Crystal & Symmetry & Case & Functional & Remark & Result & experimental value \\
\hline
LuAuP2 & P4/nmm & - & r2SCAN & - & volume 18.0 Å³ per atom & - \\
MnZnCu2Te4 & P-42m & - & PET-OMat-S (machine-learned potential) & not the ground state & elastic Debye temperature 155.6 K & - \\
cadmium diarsenide (CdAs2) & I4122 & under biaxial strain of -1.6% in the (100) plane & HSE06 & - & computed smallest direct gap 1.581 eV; energy relative to the unstrained cell 2.683 meV/atom; mean in-plane stress, positive in tension -0.955 GPa & - \\
potassium tetratitanate (K2Ti4O9) & C2/m & pressure: 12 GPa & HSE06 & - & computed band gap 5.02 eV & K2Ti4O9 (C2/m) at ambient pressure: band gap 3.54 eV (optical absorption edge) \\
FeC4N6 & P42/mnm & - & PET-OMat-S+D3(BJ) (machine-learned potential) & - & lowest optical phonon at the zone centre (negative if imaginary) 41.10 cm⁻¹ & - \\
BaAl2ZrO6 & P21/c & under biaxial strain of -1.2% in the (001) plane & r2SCAN & - & electron effective mass 0.91 electron masses & - \\
Ba2HfS4 & Pbam & - & PET-OMAD-S (machine-learned potential) & - & bulk modulus 51 GPa & - \\
ScTaMn4 & P4/mmm & - & PET-OMat-S (machine-learned potential) & - & volume 14.2 Å³ per atom & - \\